{"formula": "triphylite (LiFePO4)", "case": "biaxial ε_∥ = -1%, (001) plane", "xc": "PBEsol", "remark": "not the ground state", "V/N [A^3/atom]": 10.1, "lab value": "unstrained LiFePO4 (Pnma): volume = 10.41 Å³/atom (diffraction)"}
{"formula": "LaLu2NbO7", "sg": "Cmcm", "xc": "PBE", "V/N [A^3/atom]": 13.3}
{"formula": "Co3Ni5B4", "sg": "#38", "case": "P = 8 GPa", "xc": "PBE", "V/N [A^3/atom]": 8.5}
{"formula": "ThPd2Ge2", "sg": "I4/mmm", "xc": "r2SCAN", "V/N [A^3/atom]": 18.9}
{"formula": "LiCu4PSb2", "sg": "#123", "xc": "PET-MAD-S 1.6 (machine-learned potential)", "V/N [A^3/atom]": 20.6}
{"formula": "Ga", "sg": "Cmce", "case": "at 8 GPa", "xc": "r2SCAN", "V/N [A^3/atom]": 17.6, "lab value": "Ga (Cmce) at ambient pressure: volume = 19.47 Å³/atom (diffraction)"}
{"formula": "SnGe4S2Se3", "sg": "R3m", "xc": "r²SCAN+rVV10", "V/N [A^3/atom]": 22.8}
{"formula": "Au2CuInSn4", "sg": "#31", "case": "P = 0.5 GPa", "xc": "PBEsol", "V/N [A^3/atom]": 22.8}
{"formula": "CSi2", "sg": "#8", "xc": "PET-OMat-S (machine-learned potential)", "V/N [A^3/atom]": 13.1}
{"formula": "PbRu3O8", "sg": "#12", "case": "-3% strain applied along the [001] axis", "xc": "PBEsol", "V/N [A^3/atom]": 11.3}
{"formula": "InB4P5", "sg": "#160", "xc": "rev-vdW-DF2", "V/N [A^3/atom]": 14.3}
{"formula": "Al4Se3S", "sg": "P3m1", "xc": "r²SCAN+D3(BJ)", "V/N [A^3/atom]": 24.0}
{"formula": "SrZrGaSb", "sg": "#38", "case": "-1% strain applied along the [100] axis", "xc": "SevenNet-0 (machine-learned potential)", "remark": "doubtful: it relaxed to a cell whose proportions differ from the given one's by over 8%", "V/N [A^3/atom]": 27.9}
{"formula": "Ag3Hg3Sn2", "sg": "#25", "xc": "PET-OMAD-S (machine-learned potential)", "V/N [A^3/atom]": 20.8}
{"formula": "cubic diamond (C)", "xc": "LDA", "V/N [A^3/atom]": 5.5, "lab value": "volume = 5.67 Å³/atom (313 K, diffraction)"}
{"formula": "NiAlF5", "sg": "C2/m", "case": "+0.8% biaxial strain in the (001) plane", "xc": "PBEsol+U", "V/N [A^3/atom]": 11.6}
{"formula": "ordered Ga0.5Al0.5P", "sg": "#115", "xc": "r²SCAN+D3(BJ)", "V/N [A^3/atom]": 20.3}
{"formula": "Zr3SiO8", "sg": "#166", "xc": "SevenNet-0 (machine-learned potential)", "V/N [A^3/atom]": 10.6}
{"formula": "Pb5C3Ge2", "sg": "P3m1", "case": "at 3 GPa", "xc": "rev-vdW-DF2", "V/N [A^3/atom]": 23.2}
{"formula": "W2Nb", "sg": "#69", "xc": "PBE", "V/N [A^3/atom]": 16.7}
{"formula": "HgZn5S4Se2", "sg": "#8", "xc": "PBE", "V/N [A^3/atom]": 22.3}
{"formula": "InGa2AlSb4", "sg": "#25", "case": "biaxial ε_∥ = -1.5%, (100) plane", "xc": "PBEsol", "V/N [A^3/atom]": 29.6}
{"formula": "NiTiO3", "sg": "R3c", "xc": "rigid-ion Morse (force field)", "V/N [A^3/atom]": 10.2, "lab value": "NiTiO3 (R-3): volume = 10.11 Å³/atom (diffraction)"}
{"formula": "CrFeO3", "sg": "R-3", "case": "+1.2% uniaxial strain along [0001]", "xc": "rigid-ion Morse (force field)", "V/N [A^3/atom]": 9.7}